Computed values

According to PET-MAD-S 1.6 (machine-learned potential), trigonal GeTi$_2$C$_2$Sn (P3m1) has a K$_0$ of 118 GPa.
At the rSCAN level, WC-type chromium monocarbide (-2% biaxial strain parallel to (0001)) shows a calculated energy gap of 0.00 eV.
At the rev-vdW-DF2 level, orthorhombic TiMo$_2$WTe$_8$ (Pmm2) shows a mass density of 7.815 g/cm³, a mean distance to the closest neighbouring atom of 2.739 Å, a unit-cell parameter a of 3.568 Å, a b lattice parameter of 13.83 Å, a c-axis length of 6.221 Å and a mean bond length between the W site and its 6 nearest neighbours of 2.740 Å.
According to CHGNet 0.3.0 (machine-learned potential), 4H-silicon carbide has a cell volume per atom of 10.5 A^3/atom. As measured, SiC (51-layer polytype, R3m) has a volume of 10.34 Å³/atom (diffraction).
According to r2SCAN, monoclinic MgSnZn$_2$O$_4$ (C2/m) (at a pressure of 4 GPa) has a calculated energy gap of 0.90 eV.
At the PET-OMat-S (machine-learned potential) level, Ir3NiSi8 (R-3m) shows a Hill shear modulus of 34.89 GPa, a Young's modulus E in the Hill approximation of 97.88 GPa, an elastic stiffness coefficient c$_{11}$ of 208.6 GPa, an elastic stiffness coefficient c$_{12}$ of 128.9 GPa, an elastic stiffness coefficient c$_{13}$ of 156.6 GPa and an elastic stiffness coefficient c$_{33}$ of 218.5 GPa.
According to HSE06, orthorhombic SnGeSe$_2$ (Cmc2$_1$) (remark: doubtful: the step to a band edge, which was taken from another method's bands, may not hold here) has a calculated direct band gap of 0.439 eV.
According to r2SCAN, trigonal HfReS$_2$Se$_2$ (P3m1) has a D(E) averaged from about 0.2 eV below to about 0.2 eV above E$_F$ of 0.489 states/eV per atom.
According to LDA (VWN), orthorhombic indium (Cmme) (at a pressure of 1 GPa) has a calculated energy gap of 0.00 eV. In experiments on In (phase not stated) at ambient pressure, the band gap is 0 eV (a metal, no gap).
At the LDA level, orthorhombic PdCuSn$_2$ (Pnnm) shows a calculated energy gap of 0.00 eV.
At the r2SCAN level, trigonal MnFe$_2$ (P$\bar{3}$m1) (remark: without LO-TO splitting) shows an ω$_{max}$(Γ) of 296 1/cm.
According to HSE06@PBE, cubic thallium(I) iodide (F$\bar{4}$3m) has a calculated direct band gap of 3.480 eV. When TlI (Cmcm) is measured, the band gap is 2.79 eV.
According to PBE+D3(BJ), rhombohedral yttrium(III) selenide (R$\bar{3}$m) (at the lattice parameters of Bi$_2$Se$_3$) has a min. optical phonon freq. at Γ (imag. as negative) of 54.50 1/cm.
At the optB88-vdW level, cubic TaSi (Fm$\bar{3}$m) shows an elastic stiffness coefficient c$_{44}$ of 38.01 GPa, a ν (Hill average) of 0.300, a polycrystalline longitudinal sound velocity of 5.024 km s⁻¹, a transverse sound velocity v$_t$ of the polycrystalline aggregate of 2.684 km s⁻¹ and a Debye temperature (elastic) of 346.4 K.
According to PBE+D3(BJ), orthorhombic ZnHgSSe (Pmm2) (-3% biaxial strain parallel to (001)) (remark: doubtful: the gap is so narrow that the bands may be crossed or inverted) has a calculated energy gap of 0.08 eV.
According to PBE, CoAl (R-3m) has a D(E) averaged from about 0.2 eV below to about 0.2 eV above E$_F$ of 0.880 states/eV per atom, an average v$_F$ of 3.442 10⁵ m/s, a spin polarization ratio near the Fermi energy of -38.09 %, a maximum site-projected spin moment of 0.720 μ_B and a relative energy E$_{rel}$ (reference: P2/m structure) of 175.0 meV/atom.
According to r2SCAN, Sc3In2Al3N8 (Cm) has a hole effective mass (harmonic mean over directions) of 0.526 m_0.
At the WC level, hexagonal sodium sulphide (P6$_3$/mmc) (at a pressure of 8 GPa) shows an electron effective mass m* of 0.25 m_0.
At the HSE06 level, SrCd2As2 (P-3m1) shows a calculated energy gap of 0.87 eV.
According to PBEsol, cubic Cs$_2$TeBrF$_6$ (Fm$\bar{3}$m) has a D(E) averaged from about 0.2 eV below to about 0.2 eV above E$_F$ of 0.404 states/eV per atom.
At the r2SCAN level, tetragonal HfTaN$_2$ (P4/nmm) shows a ΔE$_f$ of -1.43 eV atom⁻¹.
At the GLLB-SC level, orthorhombic Zn$_3$SSe$_2$ (Cmc2$_1$) (-4.5% biaxial strain parallel to (100)) shows an electron effective mass m* of 0.15 m_0.
According to LDA, Sn3Si3N8 (Pm) (-1.2% biaxial strain in the (010) plane) has an electron effective mass m* of 0.33 m_0.
At the PBE level, cubic YTiO$_3$ (Pm$\bar{3}$m) shows a K$_0$ of 189 GPa. In experiments on YTiO3 (GdFeO3-type perovskite, Pnma), the bulk modulus is 163 GPa (isothermal, from high-pressure compression).